DFT results

Task: estimate the HSE06 result for CsErZnTe3 (Cmcm).
Answer: ΔEf -1.29 eV atom⁻¹

Task: estimate the PBE result for scandium(III) chloride (ScCl3) (R-3, no. 148).
Answer: ΔEf -2.18 eV atom⁻¹
In experiments on it, the formation enthalpy is -925.1 kJ/mol (298 K).

Task: estimate the HSE06 result for lithium metagermanate (Li2GeO3) (Cmc21, no. 36).
Answer: ΔEf -2.04 eV atom⁻¹

Task: estimate the optB88-vdW result for AlB2-type TaB2 (P6/mmm).
Answer: ΔEf -0.60 eV atom⁻¹
When it is measured, the formation enthalpy is -52 kcal/mol, or -0.752 eV/atom (hexagonal).

Task: estimate the PBE0 result for ThCr2Si2-type BaPd2As2.
Answer: ΔEf -0.87 eV atom⁻¹

Q: What does PBE give for rock salt lanthanum monoselenide?
A: The ΔEf is -1.99 eV atom⁻¹.
As measured, it has a formation enthalpy of -398.5 kJ/mol (298 K).

Task: estimate the PBE0 result for BWO (Bi2WO6) (Pca21, no. 29).
Answer: ΔEf -1.66 eV atom⁻¹
Experiment gives it a formation enthalpy of -1441 kJ/mol (oxide-melt solution calorimetry).

Q: What does BEEF-vdW give for La2ZrS5 (Pnma, no. 62)?
A: The ΔEf is -2.04 eV atom⁻¹.